Calculated properties

Formula, Symmetry, Case, lab value, Method, Remark, Result
InBNP, P3m1, "-2.4% biaxial strain in the (0001) plane, other dimensions held", -, PBEsol, -, lowest optical phonon at the zone centre (negative if imaginary) 124.3 cm⁻¹
BiInO3, #62, biaxially strained by +1% in the (001) plane, unstrained BiInO3 (Pnma): volume 13.99 Å³/atom (diffraction), PBE+D3, -, volume 14.4 Å³/atom
OPb3Sn, #221, -, -, PBEsol, -, bulk modulus 62 GPa
B4N3P, #38, -, -, vdW-DF2, -, volume 7.8 Å³/atom
CoMnPd3Pt3, #115, -, -, WC, -, net moment 0.96 μB/atom
ordered AlSb0.75P0.25, #215, uniaxially strained by +1% along [111], -, PBE+D3, -, mean electron mass 0.21 m_e
AlGa2InO8Zn2, #6, uniaxially strained by -1% along [100], -, PBEsol, -, volume 10.9 Å³/atom
BrClInTl, #99, "ε = +2% along [001], all other strain components zero", -, PET-OMat-S (machine-learned potential), -, "energy relative to the unstrained cell 0.539 meV/atom; uniaxial stress, positive in tension 0.269 GPa"
Cu5Ni3Pt2, #12, uniaxially strained by -3% along [100], -, EAM (force field), -, volume 11.5 Å³/atom
Ag2CuIn, #156, -, -, MACE-MPA-0 (machine-learned potential), -, lowest optical phonon at the zone centre (negative if imaginary) 52.27 cm⁻¹
AuHgNa, #187, -, -, PBEsol, -, density of states within about 0.2 eV of the Fermi level 0.295 states/eV per atom; mean Fermi velocity 9.651 10⁵ m/s
Cr2LaO6Y, #123, -, -, SevenNet-0 (machine-learned potential), not the ground state; without LO-TO splitting, top optical phonon 696 cm-1
I3P, #173, -, -, GLLB-SC, -, mean electron mass 1.21 m_e
δ′-NbN, P63/mmc, +0.8% biaxial strain in the (0001) plane, -, MACE-MPA-0 (machine-learned potential), without LO-TO splitting, top optical phonon 616 cm-1
Ta3WNbC5, Imm2, -, -, PET-MAD-S 1.6 (machine-learned potential), without LO-TO splitting, top optical phonon 608 cm-1
FeCoPtNi, P2/m, -, -, r2SCAN, doubtful: it includes the strain energy of another functional's geometry, energy of formation -0.13 eV/atom
NbWCN, Pmm2, +2.25% shear strain between [010] and [001], -, r2SCAN, -, density of states within about 0.2 eV of the Fermi level 0.103 states/eV per atom; energy relative to the unstrained cell 3.787 meV/atom; shear stress 4.897 GPa
Cd2SeTe2Zn, #44, applied [010]–[001] shear of +2.25%, -, HSE06@PBE, -, computed band gap 1.49 eV
AlGa2N3, #156, uniaxially strained by -3% along [11-20], -, PET-OMat-S (machine-learned potential), -, volume 11.2 Å³/atom
CsGaS2-mC16, -, uniaxially strained by -1% along [010], -, HSE06@PBE, -, computed band gap 4.05 eV
orthorhombic AsCa3N, -, -, volume 21.59 Å³/atom (diffraction), PBEsol, -, volume 20.9 Å³/atom
TaNbP2, Pmm2, +0.8% uniaxial strain along [010], -, PBE, -, "density of states within about 0.2 eV of the Fermi level 0.177 states/eV per atom; energy relative to the unstrained cell 0.958 meV/atom; uniaxial stress, positive in tension 2.334 GPa"
Pd2Rh, #12, -, -, PET-MAD-S 1.6 (machine-learned potential), -, volume 14.5 Å³/atom
rock-salt CaSe, Fm-3m, +0.75% uniaxial strain along [110], -, PBEsol, doubtful, mean electron mass 0.38 m_e